When tetragonal TiTaWCo₉ [P4mm] is calculated with MACE-MPA-0 (machine-learned potential), the elastic modulus C44 is 151.1 GPa.

We ran SevenNet-l3i5 (machine-learned potential) on tetragonal Sr₃ScNbO₇ [I4mm] (remark: without LO-TO splitting) and found that its highest optical phonon frequency at Γ is 726 cm-1.

When orthorhombic ordered W₀.₇₅Mo₀.₂₅S₂ [Imm2] (+1% uniaxial strain along [100]) is calculated with vdW-DF-cx, the directional harmonic mean hole mass ⟨1/m_h*⟩⁻¹ is 0.635 m_0.

When orthorhombic AgInSn [Imm2] is calculated with PBE, the computed band gap E_g is 0.00 eV.

We ran vdW-DF on orthorhombic Ti₂N₂O [Cmc2₁] (-4.5% uniaxial strain along [100]) and found that its mean atomic volume is 16.8 A^3/atom.

We ran PET-OMat-S+D3(BJ) (machine-learned potential) on monoclinic BiSbSe₃ [Cm] (remark: without LO-TO splitting) and found that its highest optical phonon frequency at Γ is 194 cm-1.

We ran vdW-DF-cx on PbZnSSe [R3m] (remark: doubtful) and found that its directional harmonic mean hole mass ⟨1/m_h*⟩⁻¹ is 0.663 m_0.

We ran LDA on orthorhombic ordered Zr₀.₂₅Ti₀.₇₅Si₂ [C222] and found that its electronic DOS in a window of about ±0.4 eV centered on the Fermi energy is 0.360 states/eV per atom.

When Sr2RuNbO6 [P4/mmm] (-1% uniaxial strain along [001]) is calculated with PBEsol, the electronic DOS in a window of about ±0.2 eV centered on the Fermi energy is 0.270 states/eV per atom, the spin polarisation of the electronic states near the Fermi level is 7.44 %, the largest local magnetic moment (spin contribution) is 0.414 μ_B, the strain energy is 0.991 meV per atom and the uniaxial stress σ (positive in tension) is -2.914 GPa.

We ran PBE on cubic Nb₃Co₈NiGa₄ [Pm3̄m] and found that its largest local magnetic moment (spin contribution) is 0.940 μ_B.

When a freestanding sheet of ordered W₀.₅Mo₀.₅Te₂ is calculated with RPBE, the VBM depth below vacuum is 4.65 eV.

When monoclinic PtPdNi₂Si₄ [Pm] (+1.6% biaxial strain in the (010) plane) is calculated with PBEsol, the electronic DOS in a window of about ±0.2 eV centered on the Fermi energy is 0.286 states/eV per atom and the average in-plane stress (σ_xx + σ_yy)/2 (tensile > 0) is 2.937 GPa.

We ran PBEsol on orthorhombic ordered Sn₀.₁₂₅Si₀.₈₇₅ [Amm2] (on the lattice of GeSi7) and found that its electronic DOS in a window of about ±0.2 eV centered on the Fermi energy is 0.039 states/eV per atom.

When MgCd2SeTe2 [P3m1] is calculated with PBEsol, the conduction-band effective mass is 0.09 m_0.

We ran PBEsol on hexagonal Y₂ScAlO₆ [P6̄m2] (at 9 GPa) and found that its static dielectric constant is 16.8.

When YScN2 [P3m1] (+2% biaxial strain in the (0001) plane) is calculated with PBEsol, the ε_zz (z normal to the (0001) plane) is -0.982 %.

We ran PET-OMat-S (machine-learned potential) on VAl [P-6m2] (remark: without LO-TO splitting) and found that its highest optical phonon frequency at Γ is 356 cm-1.

We ran PET-MAD-S 1.6 (machine-learned potential) on tetragonal ordered In₀.₅Ga₀.₅Se [P4/mmm] and found that its bulk modulus B_0 is 54 GPa.

We ran r2SCAN+rVV10 on tetragonal LaNiSi [I4₁md] (-3% biaxial strain in the (001) plane) and found that its computed band gap E_g is 0.00 eV. Experiment gives unstrained LaNiSi (I41md) a band gap of 0 eV (a metal, no gap).

We ran MACE-MPA-0 (machine-learned potential) on rhombohedral SrAg₂ZrSn₂ [R3m] (-1.6% biaxial strain in the (0001) plane) and found that its mean atomic volume is 25.6 A^3/atom.

We ran LDA on orthorhombic In₂GaP₃ [Imm2] (+0.75% uniaxial strain along [100]) and found that its directional harmonic mean hole mass ⟨1/m_h*⟩⁻¹ is 0.151 m_0, its strain energy is 0.393 meV per atom and its uniaxial stress σ (positive in tension) is 0.767 GPa.

We ran SevenNet-l3i5 (machine-learned potential) on orthorhombic ZrCdH₃ [Cmcm] and found that its formation energy is -0.13 eV per atom.

We ran LDA on Mn2SnMoO7 [Cm] (+2% biaxial strain in the (001) plane, other dimensions held) and found that its magnetization M is 0.91 μB per atom.

We ran PBE on tetragonal Cu₂ZnSnS₄ [I4̄2m] (-3% uniaxial strain along [001]) and found that its strain energy is 2.907 meV per atom and its uniaxial stress σ (positive in tension) is -1.432 GPa.